cubic YO [F-43m] (-1% biaxial strain in the (110) plane) was studied in PBEsol, where its ρ_calc equals 4.978 g/cm³, its ⟨dNN⟩ equals 2.247 Å, its shortest O–neighbor distance in the first coordination shell equals 2.247 Å, its maximum distance from O to its first-shell neighbors equals 2.250 Å and its out-of-plane strain ε⊥ for the (110) orientation equals 0.870 %.
TaNbRu5Pt [Pmm2] was studied in PBE, where its ρ_calc equals 13.59 g/cm³, its ⟨dNN⟩ equals 2.743 Å, its unit-cell edge length a equals 3.903 Å, its unit-cell edge length b equals 3.912 Å, its c equals 7.797 Å and its average distance from the Pt site to its 12 nearest neighbors equals 2.772 Å.
orthorhombic ordered Ti0.8Zr0.2N [Immm] was studied in PBE, where its ρ_calc equals 5.776 g/cm³, its ⟨dNN⟩ equals 2.132 Å, its unit-cell edge length a equals 3.055 Å, its unit-cell edge length b equals 4.336 Å, its c equals 15.31 Å and its average distance from the Ti site to its 6 nearest neighbors equals 2.154 Å.
Within r²SCAN, cubic CsOs2O6 [Fd-3m] (+3% biaxial strain in the (001) plane) is found to have a ρ_calc of 7.376 g/cm³, a maximum distance from Os to its first-shell neighbors of 1.958 Å and an out-of-plane strain ε⊥ for the (001) orientation of -2.262 %.
Within PBEsol, rhombohedral InAuN2 [R-3m] is found to have a ρ_calc of 11.34 g/cm³, a ⟨dNN⟩ of 2.311 Å, a unit-cell edge length a of 3.299 Å, a c of 15.84 Å and an average distance from the Au site to its 6 nearest neighbors of 2.305 Å.
Within PBE, rock-salt TaC [Fm-3m] (-0.8% biaxial strain in the (001) plane) is found to have a ρ_calc of 14.44 g/cm³, a ⟨dNN⟩ of 2.221 Å, a shortest C–neighbor distance in the first coordination shell of 2.221 Å, a maximum distance from C to its first-shell neighbors of 2.248 Å and an out-of-plane strain ε⊥ for the (001) orientation of 0.366 %. Measurements on unstrained TaC (cubic, Fm-3m) find a density of 14.5 g/cm³ (293 K).
tetragonal Ca2CuAsO4 [P4/mmm] was studied in PBE, where its ρ_calc equals 4.529 g/cm³, its ⟨dNN⟩ equals 2.135 Å, its unit-cell edge length a equals 4.020 Å, its c equals 6.412 Å and its average distance from the As site to its 4 nearest neighbors equals 2.010 Å.
Within PBE, monoclinic RuNiSi2 [P21] is found to have a ρ_calc of 7.257 g/cm³, a ⟨dNN⟩ of 2.389 Å, a unit-cell edge length a of 4.610 Å, a unit-cell edge length b of 4.650 Å, a c of 4.610 Å and a β (conventional cell) of 90.05 degrees.
monoclinic MgZn2O3 [Cm] (Cm order with 44% unlike pairs) was studied in PBEsol, where its ρ_calc equals 4.747 g/cm³, its ⟨dNN⟩ equals 1.969 Å, its unit-cell edge length a equals 11.77 Å, its unit-cell edge length b equals 3.258 Å, its c equals 7.639 Å and its β (conventional cell) equals 104.1 degrees.
tetragonal RbCuO [I4/mmm] was studied in PBEsol, where its ρ_calc equals 4.317 g/cm³, its ⟨dNN⟩ equals 2.148 Å, its unit-cell edge length a equals 9.381 Å, its c equals 5.770 Å and its average distance from the Rb site to its 4 nearest neighbors equals 2.854 Å. As measured, it has a = 9.541, c = 5.812 Å (diffraction).
trigonal Al3PAs2 [P3m1] was studied in PBE, where its ρ_calc equals 3.204 g/cm³, its ⟨dNN⟩ equals 2.431 Å, its unit-cell edge length a equals 3.999 Å, its c equals 9.797 Å and its average distance from the Al site to its 4 nearest neighbors equals 2.449 Å.
BaPbZr2O6 [P4/mmm] was studied in PBEsol, where its ρ_calc equals 7.201 g/cm³, its ⟨dNN⟩ equals 2.245 Å, its unit-cell edge length a equals 4.158 Å, its c equals 8.310 Å and its average distance from the Zr site to its 6 nearest neighbors equals 2.078 Å.
Within PBEsol, cubic LiRuSc2 [Fm-3m] is found to have a ρ_calc of 4.885 g/cm³, a ⟨dNN⟩ of 2.796 Å, a unit-cell edge length a of 6.456 Å and an average distance from the Ru site to its 8 nearest neighbors of 2.796 Å.
Within PBEsol, delta-Ga2O3 is found to have a ρ_calc of 6.197 g/cm³, a ⟨dNN⟩ of 1.945 Å, a unit-cell edge length a of 9.297 Å and an average distance from the Ga site to its 6 nearest neighbors of 2.004 Å. As measured, Ga2O3 (Ia-3) has a = 9.255 Å (film, X-ray diffraction). As measured, Ga2O3 (hexagonal) has a density of 6440 kg/m³, or 6.44 g/cm³.
calcite-type AlBO3 was studied in PBEsol, where its ρ_calc equals 3.587 g/cm³, its ⟨dNN⟩ equals 1.491 Å, its unit-cell edge length a equals 4.475 Å, its c equals 13.74 Å and its average distance from the Al site to its 6 nearest neighbors equals 1.927 Å. Experimentally, it has a = 4.464, c = 13.745 Å (diffraction).
Within PBEsol, Ag2Ni3SbO8 [R-3m] is found to have a ρ_calc of 6.732 g/cm³, a ⟨dNN⟩ of 1.991 Å, a unit-cell edge length a of 5.976 Å, a c of 15.35 Å and an average distance from the Ag site to its 4 nearest neighbors of 2.166 Å.